Calculated properties

compound  space group  expt.  method  electronic contribution to the dielectric constant from r2SCAN
2H-WSe2  P63/mmc  -  r²SCAN  11.71
AlGa7O12  P-1, #2  -  r²SCAN  3.66
Ba3S8V2  R-3m, #166  -  r²SCAN  6.36
AlMgO4Sc  R3m, #160  -  r²SCAN  3.41
O9Sc2Sn3  P6_3/mcm, #193  -  r²SCAN  4.18
sulvanite-type Cu3Te4V  P-43m, #215  -  r²SCAN  10.67
Mg2S4SeZn3  I-4m2, #119  -  r²SCAN  4.81
Mg3O8V2  Cmce, #64  -  r²SCAN  3.57
Ga7Mg16N32P8Tl  Cm, #8  -  r²SCAN  4.49
LaGaSe2  Pm  -  r²SCAN  12.31
Hg7Mg8O16Sn  C2/m, #12  -  r²SCAN  9.42
Mg8Cd8OTe8Se7  P1  -  r²SCAN  5.92
CuGa5Se8  P-42m, #111  electronic permittivity 7 (polycrystal, 295 K, Sellmeier fit to ellipsometric refractive index)  r²SCAN  7.81
Rb2InGe4As7  Cm  -  r²SCAN  8.73
Rb2SiAs2  Ibam  -  r²SCAN  5.48
CH2  Pnma  -  r²SCAN  2.59
palmierite-type O8Sr3V2  -  -  r²SCAN  3.59
KAg2SbS4  P3221  -  r²SCAN  5.91
LaB3O6  C2/c  -  r²SCAN  3.16
Li10O9Zn4  P4_2/nmc, #137  -  r²SCAN  3.24
Ba2N8Si5  Pmn2_1, #31  -  r²SCAN  4.61
Bi3O2S3  I4/mmm  -  r²SCAN  11.89
AgCs2NbSe4  Fddd, #70  -  r²SCAN  4.39
yellow-phase I3PbRb  -  I3PbRb (Pnma): electronic permittivity 4.82 (film, refractive index from interference)  r²SCAN  4.60
Ca2Ga2S5  P-3m1  -  r²SCAN  5.10
anti-Ruddlesden-Popper Sr4P2O  I4/mmm  -  r²SCAN  6.32
Ag4Hg3Se9Sn2  P1, #1  -  r²SCAN  9.30
Cs2GeO12Te3  R-3m, #166  -  r²SCAN  3.77
Ge2SiSn  I-42d, #122  -  r²SCAN  16.16
CdNa2Te2  Ibam, #72  -  r²SCAN  5.57
HfGeO4  I41/a  -  r²SCAN  4.33
Ga2GeN4Zn  I-42m, #121  -  r²SCAN  5.59